Calculated properties

Crystal & Symmetry & System & experiment & Functional & Remark & Result \\
\hline
monoclinic ordered W$_{0.25}$Mo$_{0.75}$N & C2/m, No. 12 & under biaxial strain of +1.2% in the (100) plane & - & PET-MAD-S 1.6 (machine-learned potential) & - & volume 10 Å³ per atom \\
trigonal AuInAsCl & P3m1, No. 156 & - & - & PBE+D3(BJ) & - & density 6.019 g/cm³; mean distance to the nearest neighbour 2.613 Å; lattice constant a 4.319 Å; lattice constant c 7.208 Å; mean distance from the Cl site to its 3 nearest neighbours 2.788 Å \\
rhombohedral Zn$_3$InGaO$_6$ & R3m, No. 160 & under biaxial strain of +1.2% in the (0001) plane & - & DFT (LDA) & - & hole mass (harmonic mean over directions) 1.023 m_e; energy relative to the unstrained cell 2.806 meV/atom; mean in-plane stress, positive in tension 3.201 GPa \\
β-GaS & P6$_3$/mmc, No. 194 & +1.5% [1$\bar{1}$00] uniaxial strain & - & PET-OMAD-S+D3(BJ) (machine-learned potential) & - & energy relative to the unstrained cell 1.588 meV/atom; uniaxial stress, positive in tension 1.617 GPa \\
monoclinic SnSi$_5$Ge$_6$ & Cm, No. 8 & -0.5% [010] uniaxial strain & - & DFT-PBEsol & - & lattice constant a 13.23 Å; lattice constant b 3.970 Å; lattice constant c 11.32 Å; density 4.291 g/cm³; mean distance to the nearest neighbour 2.414 Å; shortest distance from Si to its first shell of neighbours 2.375 Å \\
trigonal ordered CdSe$_{0.5}$Te$_{0.5}$ & P3m1, No. 156 & - & - & HSE06@PBE & - & calculated band gap 0.8 eV \\
NiBr$_2$ & - & 2D sheet, +1% in-plane uniaxial strain perpendicular to the shortest lattice vector & - & DFT-PBEsol & - & largest spin moment on one atom 1.335 μB; energy relative to the unstrained cell 0.488 meV/atom; uniaxial stress, positive in tension 0.478 N/m \\
WCo3 & Pmmm & spins ferromagnetic & - & DFT-PBEsol & - & lattice constant a 2.594 Å; lattice constant b 3.471 Å; lattice constant c 5.087 Å; density 13.08 g/cm³; mean distance to the nearest neighbour 2.443 Å \\
monoclinic NaMnO$_2$ & P2/c, No. 13 & under biaxial strain of -1.6% in the (010) plane & - & DFT-PBEsol & doubtful & electron effective mass 1.80 electron masses \\
trigonal ordered Sn$_{0.25}$Si$_{0.25}$Ge$_{0.5}$ & P3m1, No. 156 & P3m1 atomic arrangement with 33% mixed pairs & - & DFT-PBE & - & lattice constant a 4.177 Å; lattice constant c 20.49 Å; density 4.698 g/cm³; mean distance to the nearest neighbour 2.501 Å \\
monoclinic ordered ZrSi$_{0.5}$Ge$_{1.5}$N$_4$ & Cm, No. 8 & - & - & DFT-PBEsol & doubtful & hole mass (harmonic mean over directions) 1.107 m_e \\
HT-clinoenstatite MgSiO$_3$ & - & +1% [100] uniaxial strain & unstrained MgSiO3 (R-3): highest zone-centre phonon = 802 cm⁻¹ (powder, 293 K, Raman spectroscopy) & DFT-PBE & without LO-TO splitting & highest zone-center phonon 1030 cm⁻¹ \\
Mn$_2$AlB$_2$ MAB phase & - & - & ordered moment = 0.71 μB (for Mn, at 1.6 K, by neutron diffraction) & DFT-PBE & - & spin polarisation near the Fermi level 30.27 %; largest spin moment on one atom 0.411 μB; Drude plasma energy (mean over directions) 2.551 eV; resistivity times mean free path, ρλ (mean over directions) 19.48 10⁻¹⁶ Ω m² \\
rhombohedral ordered PbS$_{0.25}$Se$_{0.5}$Te$_{0.25}$ & R3m, No. 160 & under biaxial strain of +0.5% in the (0001) plane & - & DFT-PBE & - & energy relative to the unstrained cell 0.310 meV/atom; mean in-plane stress, positive in tension 0.340 GPa \\
rhombohedral ordered Sn$_{0.2}$Si$_{0.8}$C & R3m, No. 160 & - & - & DFT-PBE & without LO-TO splitting & highest zone-center phonon 907 cm⁻¹ \\
hexagonal WPI & P$\bar{6}$m2, No. 187 & at 1 GPa & - & PBE+D3(BJ) & - & density of states within about 0.2 eV of the Fermi level 0.525 states/eV per atom \\